Simulation summary

Calculations on hexagonal gallium phosphide (under uniaxial strain of -2.4% in the [0001] direction, other dimensions fixed) with DFT (PBEsol) yield an E$_{strain}$ of 7.377 meV atom⁻¹ and an applied uniaxial stress (σ > 0 for tension) of -4.806 GPa. Calculations on a nanosheet of ReMoS$_2$Se$_2$ with DFT (PBE) yield a theoretical VBM–CBM gap of 0.0 eV. When unstrained MgAl2O4 (spinel, Fd-3m) is measured, the density is 3.6 g/cm³ (296 K). Calculations on MgAl2O4 (space group R3m) (-1.5% biaxial strain in the (0001) plane) with DFT (PBE) yield a lattice constant a of 5.661 Å, a unit-cell parameter c of 14.30 Å, a crystal density of 3.570 g/cc, a nearest-neighbor distance averaged over all atoms of 1.868 Å, a minimum distance from O to its nearest neighbors of 1.816 Å and a maximum first-shell bond length around oxygen of 2.050 Å. Calculations on cubic Mg$_2$PtPd (space group Fm$\bar{3}$m) (-0.5% uniaxial deformation along [111]) with r2SCAN meta-GGA yield a volume per atom of 15 Å³ per atom. With DFT (PBEsol), we obtain for monoclinic HfTiSiGe (space group Pm) ((001) in-plane biaxial strain of -3%) a maximum first-shell bond length around hafnium of 2.874 Å and a strain perpendicular to the (001) plane of 3.129 %. With PET-OMat-S+D3(BJ) (machine-learned potential), we obtain for orthorhombic Rb$_2$Ni$_3$S$_4$ (space group Fmmm) (under uniaxial strain of -2.25% in the [010] direction, other dimensions fixed) an E$_{strain}$ of 2.704 meV atom⁻¹ and an applied uniaxial stress (σ > 0 for tension) of -1.881 GPa. Measurements on InGaO3 (P63/mmc) find a volume of 11.42 Å³/atom (diffraction). With DFT (PBE), we obtain for InGaO$_3$ II a volume per atom of 12 Å³ per atom. Calculations on trigonal Cs$_4$RhPtF$_{12}$ (space group P$\bar{3}$m1) with HSE06+D3(BJ) yield a theoretical VBM–CBM gap of 2.4 eV. Calculations on tetragonal LaPbAlTiO$_6$ (space group P4$_2$/mmc) with DFT (PBEsol) (remark: doubtful) yield a conduction-band effective mass of 1.33 mₑ. In the lab, Mo2S3Se (alloy, P63/mmc) shows an optical gap of 1.79 eV (1 layer, photoluminescence). Calculations on trigonal Mo$_2$S$_3$Se (space group P3m1) with GW (G0W0@PBE) yield a theoretical VBM–CBM gap of 1.0 eV. With revPBE, we obtain for MnGa2Al (space group Fm-3m) (remark: not the ground state) a density of states within about 0.2 eV of the Fermi energy of 0.549 states/eV per atom, a mean Fermi velocity ⟨v$_F$⟩ of 6.550 10⁵ m/s, a spin polarisation in the vicinity of the Fermi level of -38.16 % and a maximum local spin moment of 3.511 μB. With DFT (PBE), we obtain for t-hafnium oxide ((110) in-plane biaxial strain of -1.5%) a strain perpendicular to the (110) plane of 0.587 %. With optB88-vdW, we obtain for monoclinic CaHfTa$_2$O$_8$ (space group P2) (-2.4% uniaxial deformation along [001]) a volume per atom of 12 Å³ per atom. Calculations on rhombohedral MoSn$_3$S$_8$ (space group R$\bar{3}$m) with MACE-MPA-0 (machine-learned potential) yield a formation energy from the elements of -0.4 eV atom⁻¹. Calculations on trigonal Ga$_5$InAs$_6$ (space group P3m1) with GFN1-xTB (tight binding) yield a bulk modulus B$_0$ of 58 GPa. With DFT-LDA, we obtain for orthorhombic W$_2$MoC$_2$Si (space group Amm2) a formation energy from the elements of -0.1 eV atom⁻¹.